Task: estimate the r²SCAN result for rhombohedral Pu$_2$Rh$_3$Si (space group R$\bar{3}$m).
Answer: average QTAIM charge of Pu 1.17 e, average QTAIM charge of Rh -0.85 e and average QTAIM charge of Si 0.22 e

Task: estimate the r²SCAN result for MgMnCu4Ga2 (space group P4/mmm).
Answer: average Bader volume of Mg 5.3 Å3, average Bader volume of Mn 11.4 Å3, average Bader volume of Cu 14.8 Å3 and average Bader volume of Ga 15.5 Å3

Task: estimate the r²SCAN result for tetragonal Sc$_3$As$_2$ (space group P4/m).
Answer: volume per atom 20.7 A^3/atom
In experiments on Sc3As2 (Pnma), the volume is 20.49 Å³/atom (diffraction).

Task: estimate the r²SCAN result for orthorhombic ScHfB$_4$ (space group Immm).
Answer: shortest B–B bond length 1.81 Å, first-neighbor distance r(Sc–B) 2.51 Å and first-neighbor distance r(Hf–B) 2.52 Å

Q: What does r²SCAN give for PtCd (space group P4/mmm)?
A: The first-neighbor distance r(Pt–Cd) is 2.85 Å.

Task: estimate the r²SCAN result for Ti2NbZn2 (space group P-1).
Answer: average Bader volume of Ti 12.2 Å3, average Bader volume of Nb 20.3 Å3 and average Bader volume of Zn 17.4 Å3

Task: estimate the r²SCAN result for Co4Ni15Cu (space group P4/mmm).
Answer: first-neighbor distance r(Co–Ni) 2.44 Å, first-neighbor distance r(Ni–Cu) 2.46 Å and shortest Ni–Ni bond length 2.46 Å

Q: What does r²SCAN give for Y5Sc4Pd4 (space group I4/m)?
A: The average QTAIM charge of Y is 1.36 e, the average QTAIM charge of Sc is 0.86 e and the average QTAIM charge of Pd is -2.56 e.

Task: estimate the r²SCAN result for tetragonal Mg$_3$Cu$_4$ (space group I4/mmm).
Answer: plasma frequency 7.45 eV, Fermi velocity v$_F$ (rms) 10.2 ×10⁵ m/s, ρλ 9.38 ×10⁻¹⁶ Ω m², minimum unscreened plasma frequency 7.44 eV, largest principal value of ω$_p$ 7.46 eV and resistivity × MFP along the best axis 9.03 ×10⁻¹⁶ Ω m²

Q: What does r2SCAN+rVV10 give for monoclinic SrSn$_2$Br$_6$·5H$_2$O (space group C2/c)?
A: The hole effective mass at 3° from [10$\bar{1}$] is 2.1 m₀, the effective hole mass parallel to b is 5.9 m₀ and the hole effective mass at 26° from [101] is 10 m₀.

Q: What does r2SCAN+rVV10 give for tetragonal PuSbOSe$_2$ (space group P4/nmm)?
A: The magnetization is 0.50 T and the spin polarization at the Fermi level is 69 %.

Task: estimate the r2SCAN+rVV10 result for hexagonal La$_2$Ni$_2$I (space group P$\bar{6}$m2).
Answer: σ$_{abs}$/V for a small spherical nanoparticle in water at λ = 400–700 nm 18 μm²/μm³ and σ$_{abs}$/V for a small spherical nanoparticle in water at λ = 700–1350 nm 6.6 μm²/μm³

Task: estimate the r²SCAN result for rhombohedral Y$_8$CP$_3$Se$_4$ (space group R$\bar{3}$m).
Answer: real permittivity ε′ at 633 nm 5.7 and ε$_2$ at 633 nm 2.4

Task: estimate the r²SCAN result for La3Ru2Ga3 (space group C2/m).
Answer: C$_{44}$ 30.8 GPa, C$_{55}$ 13.8 GPa, C$_{66}$ 51.9 GPa, C$_{15}$ 3.4 GPa, C$_{25}$ -2.7 GPa and C$_{35}$ -4.4 GPa

Task: estimate the r2SCAN+rVV10 result for RbAlBr4 (space group Pnma).
Answer: first-neighbor distance r(Al–Br) 2.30 Å and first-neighbor distance r(Rb–Br) 3.48 Å

Q: What does r2SCAN+rVV10 give for triclinic C$_{26}$H$_{38}$N$_4$NiO$_4$ (space group P$\bar{1}$)?
A: The net magnetization is 0.03 μB per atom.

Task: estimate the r²SCAN result for triclinic ScMo$_6$S$_8$ (space group P1).
Answer: average QTAIM charge of Sc 1.84 e, average QTAIM charge of Mo 1.00 e and average QTAIM charge of S -0.98 e

Q: What does r²SCAN give for tetragonal Pd$_5$AgSi (space group P4/mmm)?
A: The density of states at the Fermi level is 0.34 per eV per atom.

Q: What does r²SCAN give for orthorhombic TaAl$_2$ (space group Pnma)?
A: The ε$_2$^inter(0.5 eV) is 40, the ε$_2$^inter(0.75 eV) is 31, the ε$_2$^inter(1 eV) is 26, the ε$_2$^inter(1.25 eV) is 25, the ε$_2$^inter(1.5 eV) is 22 and the ε$_2$^inter(2 eV) is 24.

Task: estimate the r²SCAN result for tetragonal Y$_4$ZrAl$_5$ (space group P4/mmm) (remark: metallic, and in good metals electrons carry most of the heat).
Answer: ratio of bulk modulus to shear modulus 2.46, P-wave velocity V$_P$ 5.05 km/s, v$_t$ 2.60 km/s, Debye sound velocity v$_D$ 2.91 km/s, Debye temperature θ$_D$ 306 K and minimum lattice thermal conductivity 0.71 W m⁻¹ K⁻¹

Task: estimate the r²SCAN result for trigonal Sc$_2$ZrCo$_3$ (space group P$\bar{3}$m1).
Answer: plasma frequency 4.19 eV, Fermi velocity v$_F$ (rms) 5.25 ×10⁵ m/s, ρλ 15.2 ×10⁻¹⁶ Ω m², minimum unscreened plasma frequency 4.01 eV, largest principal value of ω$_p$ 4.28 eV and resistivity × MFP along the best axis 14.6 ×10⁻¹⁶ Ω m²

Q: What does r²SCAN give for hexagonal Sc$_6$CoAl$_2$ (space group P$\bar{6}$2m)?
A: The resistivity–mean free path product along the worst axis is 54.9 ×10⁻¹⁶ Ω m² and the spin polarization P of the electric current is 17 %.

Q: What does r²SCAN give for BaPt2Sn (space group Pnma)?
A: The Ba 5d projected DOS at the Fermi level (states/eV per Ba atom) is 0.41, the Pt 5d projected DOS at the Fermi level (states/eV per Pt atom) is 0.26, the Sn 5s projected DOS at the Fermi level (states/eV per Sn atom) is 0.067 and the Sn 5p projected DOS at the Fermi level (states/eV per Sn atom) is 0.61.

Q: What does r²SCAN give for HoCu2In (space group Fm-3m)?
A: The σ$_{abs}$/V for a small spherical nanoparticle in water at λ = 400–700 nm is 17 μm²/μm³ and the σ$_{abs}$/V for a small spherical nanoparticle in water at λ = 700–1350 nm is 6.6 μm²/μm³.

Q: What does r²SCAN give for Pd4AuBi (space group C2/m)?
A: The lightness (L*) is 82, the CIE 1976 a* coordinate is -1, the b* (CIELAB color) is 6 and the CIELAB chroma C* is 6.

Task: estimate the r²SCAN result for cubic Dy$_3$Au$_3$Sb$_4$ (space group I$\bar{4}$3d).
Answer: conduction-band density-of-states effective mass 0.46 m₀, conduction band effective density of states N$_c$ at 300 K 7.9e+18 per cm³, ΔE to next CB 0.00 eV, hole mass 1.1 m₀, m*$_{DOS}$,h 5.0 m₀ and VB effective density of states at 300 K 2.8e+20 per cm³

Task: estimate the r2SCAN shifted to the HSE06 gap result for triclinic Pr$_2$(C$_2$O$_4$)(HPO$_3$)$_2$·4H$_2$O (space group P$\bar{1}$).
Answer: refractive index at 589 nm in a direction 47° from the b axis 1.54, refractive index at 589 nm in a direction 43° from the b axis 1.61 and refractive index at 589 nm at 39° to the c axis 1.65

Task: estimate the r²SCAN result for trigonal HfTiGaC (space group P$\bar{3}$m1).
Answer: compression modulus 148 GPa

Task: estimate the r2SCAN+rVV10 result for monoclinic YCu$_2$ScTe$_4$ (space group P2/m).
Answer: electron effective mass along an axis tilted 16 degrees from [10$\bar{1}$] 0.22 m₀, electron effective mass along an axis tilted 11 degrees from [101] 0.49 m₀ and effective mass of electrons along the crystallographic b axis 0.68 m₀

Q: What does r²SCAN give for orthorhombic Y$_2$GeTaN$_5$ (space group Cmc2$_1$)?
A: The tantalum 5d occupation number per atom is 2.7, the DOS-weighted average of E − E$_{VBM}$ over occupied Ta 5d states is -3.72 eV, the nitrogen 2p occupation number per atom is 4.2 and the DOS-weighted average of E − E$_{VBM}$ over occupied N 2p states is -2.75 eV.

Task: estimate the r2SCAN+U result for tetragonal Tl$_2$MnF$_5$ (space group P4/mmm).
Answer: computed bandgap 2.10 eV

Task: estimate the r²SCAN result for orthorhombic GeSe (germanium(II) selenide) (space group Pmmn).
Answer: m*$_{DOS}$,h 0.18 m₀, VB effective density of states at 300 K 1.9e+18 per cm³ and energy separation ΔE to the next valence band 0.49 eV